First-principles data

With LDA, we obtain for CsK3NaH5 (Cm) a mh* (harmonic average over directions) of 1.475 m0.
Calculations on ZnAgAu2 (R-3m) with MACE-MPA-0 (machine-learned potential) yield an arithmetic mean of the Voigt and Reuss shear moduli of 18.90 GPa, an E_VRH of 53.33 GPa, a c11 of 115.8 GPa, a c12 of 85.08 GPa, a c13 of 85.48 GPa and a c33 of 167.2 GPa.
Calculations on Al2In3P2Sb3 (R3m) (uniaxial strain ∥ [1-100]: +1.5%) with PBEsol yield an energy difference ΔE with respect to the unstrained lattice of 1.244 meV/atom and a tension-positive uniaxial stress of 0.954 GPa.
With r2SCAN, we obtain for AlFeO4 (P2_1/c) (remark: not the ground state) a formation energy from the elements of -2.02 eV per atom.
With r2SCAN, we obtain for Zr4AgZn3 (P4/mmm) a mean atomic volume of 18.8 Å^3/atom.
In experiments on unstrained NbSrNO2 (perovskite, I4/mcm), the band gap is 1.8 eV (powder, UV-vis diffuse reflectance spectroscopy). With WC, we obtain for NbSrNO2 (P4mm) ([100]–[001] shear strain: +3%) a calculated smallest valence-to-conduction band gap at the same k-point of 1.861 eV.
Calculations on TaPd (Pmma) with rMS-RPBEl yield a calculated bandgap of 0.00 eV.
With rMS-RPBEl, we obtain for MnFe3Al2 (Cmmm) a magnetic moment per atom of 0.26 μ_B/atom.
With r2SCAN, we obtain for NiPtFe (I4mm) ((110)-plane biaxial strain: +0.8%) (remark: without LO-TO splitting) a highest Γ-point phonon frequency of 271 cm⁻¹.
With PBEsol, we obtain for In6CdSr3O12Te (R3m) (remark: doubtful) a static k value of 9.8.
Calculations on Mg2CdZnO4 (P4mm) (-4.5% biaxial strain in the (001) plane, other dimensions held) with PBEsol yield an energy difference ΔE with respect to the unstrained lattice of 58.76 meV/atom and a mean biaxial stress (tension positive) of -21.39 GPa.
With LDA, we obtain for V6CN2 (P-31m) a D(E) averaged from about 0.2 eV below to about 0.2 eV above EF of 0.526 states/eV per atom.
With LDA, we obtain for SrAu2SiS3Se (P1) (remark: doubtful: it includes the strain energy of another functional's geometry) a formation energy from the elements of -0.82 eV per atom.
With MACE-MPA-0 (machine-learned potential), we obtain for Ag4SiGeO6 (Cm) a mean atomic volume of 14.4 Å^3/atom.
Calculations on Ti4W3Ta2 (P-3m1) with PBEsol yield a formation energy from the elements of 0.05 eV per atom.
Calculations on Mg5Sr (P6/mmm) with MACE-MPA-0 (machine-learned potential) yield a K0 of 27 GPa.
Calculations on LuAl2LaO6 (P3m1) with r2SCAN yield a mh* (harmonic average over directions) of 1.667 m0.
With N12-SX, we obtain for Cs2RbNa3As2 (R-3m) an electron effective mass of 0.14 m0.
Experiment gives YAlO3 (perovskite, Pnma) a formation enthalpy of -1813.4 kJ/mol (298 K). With PBEsol, we obtain for YAlO3 (Imma) a formation energy from the elements of -3.40 eV per atom.
With r2SCAN+D3(BJ), we obtain for SiSeS (P2_1) a formation energy from the elements of -0.67 eV per atom.
With HSE12, we obtain for PtTe (Cmcm) a D(E) averaged from about 0.4 eV below to about 0.4 eV above EF of 0.410 states/eV per atom and a maximum phonon frequency at Γ (simulation cell) of 161.3 cm⁻¹.
Calculations on BiK2LiBr6 (R3) with PBEsol yield a static k value of 15.0.
With SevenNet-0 (machine-learned potential), we obtain for InPd (P6_3/mmc) (using the AuIn cell parameters) a lowest Γ-point phonon frequency excluding acoustic modes (imaginary reported as negative) of 54.34 cm⁻¹.
Calculations on NiPTe (P3m1) with MS2 yield a calculated bandgap of 0.00 eV.
With r2SCAN, we obtain for C15 NbCo2 (Fd-3m) (+1% biaxial strain in the (001) plane) a D(E) averaged from about 0.2 eV below to about 0.2 eV above EF of 1.502 states/eV per atom, an energy difference ΔE with respect to the unstrained lattice of 3.281 meV/atom and a mean biaxial stress (tension positive) of 4.017 GPa.
With r2SCAN, we obtain for Mo3IrAgAl3 (P3m1) a resistivity ρ at 300 K of 71.5 micro-ohm cm.
Calculations on Zn3Cd2O5 (Cm) (uniaxial strain ∥ [100]: +1.2%) with r2SCAN yield a lowest Γ-point phonon frequency excluding acoustic modes (imaginary reported as negative) of 57.02 cm⁻¹.
With LDA, we obtain for SnAlSc6C2 (Fm-3m) a mean atomic volume of 17.3 Å^3/atom.
Calculations on K2YRuO6 (Fm-3m) with r2SCAN yield a K0 of 131 GPa.
With MACE-MPA-0 (machine-learned potential), we obtain for Zn3RbCs2H9 (R-3m) a mean atomic volume of 14.8 Å^3/atom.
With r2SCAN+D3(BJ)-ATM, we obtain for Cu5S2SeTe2 (R3m) a mean atomic volume of 20.3 Å^3/atom.
With HSE06, we obtain for KAgZn3O4 (Cm) (+1.6% biaxial strain in the (010) plane) a calculated smallest valence-to-conduction band gap at the same k-point of 1.674 eV, an energy difference ΔE with respect to the unstrained lattice of 3.404 meV/atom and a mean biaxial stress (tension positive) of 2.442 GPa.